r²SCAN-L run on hexagonal FeGe (P6/mmm), +3% uniaxial strain along [0001] finished: theoretical band gap = 0.00 eV [measured: unstrained FeGe (hexagonal kagome (CoSn type), P6/mmm): band gap 0 eV (metallic, no gap)]
LDA run on tetragonal CTe2 (P42/mnm, No. 136) (remark: doubtful: the gap is so narrow that the bands may be crossed or inverted) finished: theoretical band gap = 0.09 eV
EV93 run on monoclinic C4H9N7 (P21/m, No. 11), under 6 GPa finished: theoretical band gap = 4.68 eV
HSE03 run on orthorhombic SrYMg4Pt2 (Amm2, No. 38), +1% axial strain in the [100] direction finished: theoretical band gap = 0.00 eV
r2SCAN run on tetragonal Sr4Hf3O10 (I4/mmm, No. 139) finished: theoretical band gap = 4.29 eV
r2SCAN run on orthorhombic Mg3SSeTe (Imm2, No. 44) finished: theoretical band gap = 2.57 eV
HSE12 run on monoclinic Bi7SbTe12 (Pm, No. 6) finished: theoretical band gap = 1.05 eV
AK13 run on rhombohedral SrFeSb2O6 (R3, No. 146) finished: theoretical band gap = 0.32 eV
SCAN run on tetragonal MgBi2O6 (P-421m, No. 113) finished: theoretical band gap = 0.00 eV [measured: MgBi2O6 (trirutile, P42/mnm): band gap 1.66 eV (powder, UV-Vis diffuse reflectance)]
PBEsol run on Nb2NiAl3 (R-3m) finished: theoretical band gap = 0.00 eV
MN12-SX run on chalcopyrite AgAlTe2 finished: theoretical band gap = 2.14 eV [measured: band gap 2.27 eV (chalcopyrite, direct)]
HSE06 run on rhombohedral MgY2Ni9 (R3m, No. 160) finished: theoretical band gap = 0.00 eV
LDA run on tetragonal RuCo8 (I4/mmm, No. 139) finished: theoretical band gap = 0.00 eV
HSEsol run on monoclinic TaNb2MoC4 (Cm, No. 8), [100]–[010] shear strain: +3.6% finished: theoretical band gap = 0.00 eV
optB88-vdW run on orthorhombic IrPtCuAl3 (Pmm2, No. 25) finished: theoretical band gap = 0.00 eV
PBEsol+DMFT run on orthorhombic Mn2Hg5Ga (Pbam, No. 55) (remark: not the ground state) finished: theoretical band gap = 0.00 eV